Formula & Symmetry & System & Functional & Remark & Result & expt. \\
\hline
LiCuF2 & P4/mmm & - & DFT-PBEsol & doubtful: it relaxed to a cell whose proportions differ from the given one's by over 8% & energy of formation -1.89 eV per atom & - \\
Ag2Co7Sn2Bi & P3m1 & - & DFT-PBE & - & energy of formation 0.28 eV per atom & - \\
ordered Si0.5Ge0.25Sn0.25 & P3m1 & +2.4% biaxial strain in the (10-10) plane & DFT-PBEsol & - & density of states within about 0.2 eV of the Fermi level 0.050 states/eV per atom & - \\
Cs2CdSeSO6 & R3m & at 4.5 GPa & DFT-r2SCAN & - & change in volume -8.267 % & - \\
CuAl & P4/mmm & - & PBE+rVV10L & - & lowest optical phonon at the zone centre (negative if imaginary) 229.1 cm⁻¹ & - \\
PbHgSe2 & - & ultrathin sheet, +1.5% biaxial strain in its plane & HSE03 & doubtful & electron affinity 5.74 eV & - \\
CdZn2 & P6/mmm & - & revPBE & without LO-TO splitting & top optical phonon 229 cm⁻¹ & - \\
NbWS2Se2 & - & ultrathin sheet, +1.6% biaxial strain in its plane & PET-MAD-S 1.6 (machine-learned potential) & - & energy relative to the unstrained cell 6.250 meV/atom; mean in-plane stress, positive in tension 1.913 N/m & - \\
ordered Sn0.125Ge0.125Si0.75 & P-42m & +0.75% uniaxial strain along [110] & PW91 & - & volume 22.6 Å³ per atom & - \\
ordered Cd0.5Zn0.5ClBr & Cm & +1% biaxial strain in the (100) plane & PBE+D3(BJ) & - & mean electron mass 0.31 electron masses & - \\
Ba2TiSnO6 & P4/mmm & +2.4% uniaxial strain along [001] & PW91 & - & calculated smallest direct gap 1.835 eV & - \\
Na2CdSnS4 & I-42m & - & DFT-PBEsol & - & energy of formation -0.78 eV per atom & - \\
Hf3S5Te & - & ultrathin sheet & DFT-PBE & - & ionization potential 5.86 eV & - \\
In4Te3 & R-3m & - & DFT-PBEsol & - & energy of formation -0.25 eV per atom & In4Te3 (Pnnm): formation enthalpy -0.3487 eV/atom (powder, 298.15 K, bomb calorimetry of the reaction with Te to InTe) \\
ReGa3 & P42/mnm & - & DFT-PBEsol & - & volume 18.3 Å³ per atom & - \\
GeSi5 & Pmma & -2.4% uniaxial strain along [010], other dimensions held & GLLB-SC & - & hole mass (harmonic mean over directions) 0.221 m_e & - \\
ordered Zr0.5Hf0.5N & P4/mmm & - & optB88-vdW & - & density of states within about 0.2 eV of the Fermi level 0.320 states/eV per atom; mean Fermi velocity 9.874 10⁵ m/s; shear modulus (Hill average) 149.3 GPa; Young's modulus (Hill average) 374.1 GPa; elastic constant C11 440.3 GPa; elastic constant C12 204.0 GPa & - \\
ZrNbN2 & P3m1 & - & DFT-PBE & - & density of states within about 0.4 eV of the Fermi level 0.412 states/eV per atom & - \\
hexagonal Ni2In & P63/mmc & - & DFT-PBEsol & - & energy of formation 0.02 eV per atom & - \\
LuSc2CoSi3 & C2/m & - & DFT-PBE & - & lattice constant a 9.974 Å; lattice constant b 4.036 Å; lattice constant c 12.92 Å; β of the conventional cell 111.3 ° & - \\
rosiaite-type PbSb2O6 & - & - & DFT-PBE & - & lowest optical phonon at the zone centre (negative if imaginary) 68.66 cm⁻¹; mean electronic relative permittivity 4.442; long-wavelength refractive index (mean over directions) 2.107; birefringence (extraordinary less ordinary index) -0.051 & refractive index 1.92 (at 589 nm, along c, immersion in Cargille liquids) \\
anatase-type ZrO2 & - & - & HSE06@PBE & - & calculated band gap 5.91 eV & ZrO2 (phase not stated): band gap 5.8 eV \\
RuWO5 & P4/nmm & - & DFT-r2SCAN & doubtful: it includes the strain energy of another functional's geometry & energy of formation -1.50 eV per atom & - \\
ordered Si0.5Ge0.5 & Amm2 & on the lattice of SiSn & DFT-PBE & - & mean distance to the nearest neighbour 2.613 Å; mean distance from the Ge site to its 4 nearest neighbours 2.641 Å & - \\